Simulation summary

When manganese telluride in P6_3/mmc, hexagonal ((0001) plane strained biaxially by +2.4%, remaining dimensions unchanged) is calculated with WC, the total magnetic moment per atom is 1.2 Bohr magnetons per atom.
We ran PBE+D3(BJ) on VSnSe4 in P2/m, monoclinic (under uniaxial strain of +1.2% in the [001] direction) and found that its total magnetic moment per atom is 0.1 Bohr magnetons per atom.
When Ti3Ag in Pm-3m, cubic (+1% biaxial strain parallel to (001)) is calculated with GGA-PBE (remark: doubtful), the total magnetic moment per atom is 0.2 Bohr magnetons per atom.
We ran GGA-PBEsol on MnCo7 in P4/mmm and found that its total magnetic moment per atom is 1.9 Bohr magnetons per atom.
When VWO5 in Pmn21 is calculated with HSE, the total magnetic moment per atom is 0.1 Bohr magnetons per atom.
When Co4AlGe3 in R3, rhombohedral is calculated with GGA-PBEsol, the total magnetic moment per atom is 0.1 Bohr magnetons per atom.
We ran rev-vdW-DF2 on CrS2 in P-3m1 (-2.4% uniaxial strain along [1-100]) and found that its total magnetic moment per atom is 0.7 Bohr magnetons per atom.
When cobalt aluminide in P6_3/mmc, hexagonal is calculated with GGA-PBE, the total magnetic moment per atom is 0.3 Bohr magnetons per atom.
We ran DFT-LDA on FeCo2Ni in P4/mmm, tetragonal and found that its total magnetic moment per atom is 1.4 Bohr magnetons per atom.
Experimentally, PtFe (L1_0, P4/mmm) has a saturation moment per atom of 1.7 μB (approximate value, magnetometry). We ran GGA-PBE on PtFe in C2/m, monoclinic and found that its total magnetic moment per atom is 1.6 Bohr magnetons per atom.
In experiments on NiMnSb (half-Heusler, F-43m) at ambient pressure, the saturation moment per atom is 1.3 μB (approximate value). We ran GGA-PBE on C1b NiMnSb (at a pressure of 10 GPa) and found that its total magnetic moment per atom is 1.3 Bohr magnetons per atom.
When TaNb2Mo3Co7 in R3m, rhombohedral is calculated with GGA-PBE, the total magnetic moment per atom is 0.0 Bohr magnetons per atom.
When TiVO4 in P-421m (-1.5% biaxial strain in the (100) plane) is calculated with GGA-PBEsol, the total magnetic moment per atom is 0.2 Bohr magnetons per atom.
We ran PBE+U on CsFe3F10 in Pma2, orthorhombic and found that its total magnetic moment per atom is 0.0 Bohr magnetons per atom.
When CrFeCN in P3m1 (-2.4% biaxial strain in the (0001) plane) is calculated with DFT-LDA, the total magnetic moment per atom is 0.5 Bohr magnetons per atom.
Experimentally, EuCd2Sb2 (trigonal, P-3m1) at ambient pressure has a saturation moment per atom of 1.4 μB (single crystal, in a saturating field, 2 K, isothermal magnetisation). We ran PBEsol+U on EuCd2Sb2 in P-3m1 (at 6 GPa) and found that its total magnetic moment per atom is 1.4 Bohr magnetons per atom.